At the DFT-PBE level, MnPd (Pm-3m) shows a spin moment of Mn of 3.78 μB. Experimentally, MnPd (P4/mmm) has an ordered moment of 4.4 μB (for Mn, neutron diffraction).
According to r²SCAN+D4, Ru2MnGe (Fm-3m) has a spin moment of Mn of 3.36 μB. Experiment gives it an ordered moment of 3.8 μB (for Mn, neutron diffraction).
According to BEEF-vdW, MnO3Y (P6_3cm) has a spin moment of Mn of 3.14 μB. As measured, it has an ordered moment of 3 μB (hexagonal ferroelectric, for Mn, neutron diffraction).
At the r²SCAN+U level, alpha-Mn2O3 (Pbca) shows a spin moment of Mn of 3.43 μB. In experiments on it, the ordered moment is 3.3 μB (for Mn, 2 K, neutron powder diffraction).
According to revPBE, 2-MnP4 has a spin moment of Mn of 0.00 μB.
According to B3LYP, As2GeMn (I-42d) has a spin moment of Mn of 4.27 μB.
According to DFT-PBEsol, MnPt (P4/mmm) has a spin moment of Mn of 3.53 μB. As measured, it has an ordered moment of 4.3 μB (for Mn, neutron diffraction).
At the revPBE level, Mn7O12Si (I4_1/acd) shows a spin moment of Mn of 3.92 μB.
According to HSEsol, MnPS3 (C2/m) has a spin moment of Mn of 4.42 μB. When it is measured, the ordered moment is 4.43 μB (for Mn, by neutron diffraction).
At the PBE0 level, half-Heusler MnNiSb (F-43m) shows a spin moment of Mn of 4.14 μB and a spin moment of Ni of 0.04 μB. When it is measured, the ordered moment is 3.85 μB (half-Heusler, for Mn, spin moment only, XMCD sum rules) and the ordered moment is 0.19 μB (for Ni, at 15 K, by polarised neutron scattering).
According to SCAN, sursassite (Al3H3Mn2O14Si3) has a spin moment of Mn of 4.24 μB.
According to r²SCAN+D4, hexagonal HoMnO3 (P6_3cm) (remark: 4f moments left out) has a spin moment of Mn of 3.16 μB. Experiment gives HoMnO3 (P63cm) an ordered moment of 3.5 μB (hexagonal, for Mn, 4.2 K).
At the DFT-r2SCAN level, MnO4W (P2/c) shows a spin moment of Mn of 4.08 μB. Experimentally, it has an ordered moment of 4.5 μB (wolframite, monoclinic P2/c, for Mn, 9 K, neutron diffraction).
At the revTPSS level, K2Mn(SO4)2·2H2O (P-1) shows a spin moment of Mn of 4.22 μB.
According to vdW-DF3-opt2, MnBr2 (P-3m1) has a spin moment of Mn of 4.35 μB. In experiments on it, the ordered moment is 5 μB (trigonal, for Mn, 1.35 K).
According to r²SCAN+D3, Cu6La4MnS10 (P-1) (remark: D3 may have made this false) has a spin moment of Mn of 4.32 μB.